Simulation summary

When unstrained BN (hexagonal, AA' stacking, P63/mmc) is measured, the highest zone-centre phonon is 1366 cm⁻¹ (Raman spectroscopy). Calculations on BN (Fmm2) (+2.4% biaxial strain in the (010) plane, other dimensions held) with rev-vdW-DF2 (remark: without LO-TO splitting) yield a maximum zone-center phonon frequency (no LO-TO splitting) of 1214 cm-1. Calculations on AlSc6LaN8 (Pmm2, No. 25) with MACE-MPA-0 (machine-learned potential) (remark: without LO-TO splitting) yield a maximum zone-center phonon frequency (no LO-TO splitting) of 630 cm-1. Experiment gives unstrained LaCl3 (P63/m) a highest zone-centre phonon of 217 cm⁻¹ (Raman scattering). Calculations on hexagonal LaCl3 (P63/m) (+2.4% biaxial strain in the (0001) plane) with PBE (remark: without LO-TO splitting) yield a maximum zone-center phonon frequency (no LO-TO splitting) of 234 cm-1. With PET-MAD-S 1.6 (machine-learned potential), we obtain for PbSnO3 (Amm2) (+2.25% biaxial strain in the (010) plane, other dimensions held) (remark: without LO-TO splitting) a maximum zone-center phonon frequency (no LO-TO splitting) of 596 cm-1.